Computed values

At the PBEsol level, a (001)-oriented surface of NiAs2 (nickel arsenide) in #15 (5.2 Å thick film) shows a surface formation energy of 1.18 J/m². At the LDA level, TiVCo2Si2 (titanium vanadium cobalt silicide) in #31 shows a mean density of states in a window of roughly ±0.4 eV centred on E_F of 0.822 states/eV per atom. According to PBE, the double perovskite La2MgO6Ti(010) surface (11.3 Å thick film) has an electron affinity of 2.76 eV. At the HSE06@PBE level, a neutral hydrogen interstitial in M'-O4TaY in #13 (24 atoms per supercell) shows a computed max. energy gap near E_F of 4.489 eV, a computed energy separation between the highest filled and lowest empty states of 1.279 eV, a net spin magnetization integrated over the cell of 1 μB and a maximum site-projected spin moment of 0.422 μB. Experimentally, O4TaY (P2/c) has an optical gap of 5.1 eV (at an unstated temperature, from absorption and luminescence, on a powder).